r2SCAN+rVV10 predicts that monoclinic YAl3Te6 (P2/m) has a shear modulus μ of 14 GPa and an E-modulus of 37 GPa.

r2SCAN predicts that orthorhombic Mo4ZnSnB4 (C222) has a net magnetic moment μ of 0.00 μ_B/atom.

r2SCAN+rVV10 predicts that orthorhombic Sr3Pu2O7 (Cmc21) has a bulk elastic modulus of 117 GPa.

HSE06 predicts that monoclinic Ca7Zn16GeSb16 (Cm) has a volume per atom of 25.5 Å3/atom.

r2SCAN+D4 predicts that trigonal zinc thioaluminate (P-3m1) has a calculated smallest direct gap of 2.32 eV.

r2SCAN gives monoclinic Co47BeSi23B (Pm) a volume per atom of 10.4 Å3/atom.

HSEsol predicts that CsCuS4 (P212121) has a volume per atom of 25.9 Å3/atom. As measured, CsCuS4 (P212121) has a volume of 25.62 Å³/atom (diffraction).

r2SCAN+U predicts that tetragonal MnVO4 (I41md) has a maximum magnetic moment on an individual atom of 2.73 Bohr magnetons, a magnetisation μ0M of 0.81 T and an energy by which FM order is favored over the best competing order of 20.7 meV per magnetic atom.

r2SCAN+rVV10 gives the (012) surface of Cs2AgVS4 (Fddd) a surface energy per unit area of 0.27 J m-2.

r2SCAN predicts that orthorhombic CaNiSi2 (Cmcm) has a density of 3.86 g cm⁻³, an energy above the convex hull of competing phases of -12 meV per atom, an E_coh of 4.63 eV/atom and a D(EF) of 0.39 per eV per atom.

r2SCAN predicts that a (101) slab of tetragonal Rb3W2Si2N8 (P-4m2) has a surface energy per unit area of 0.92 J m-2.

r2SCAN gives orthorhombic Ti3CN2 (Immm) a net magnetic moment μ of 0.00 μ_B/atom.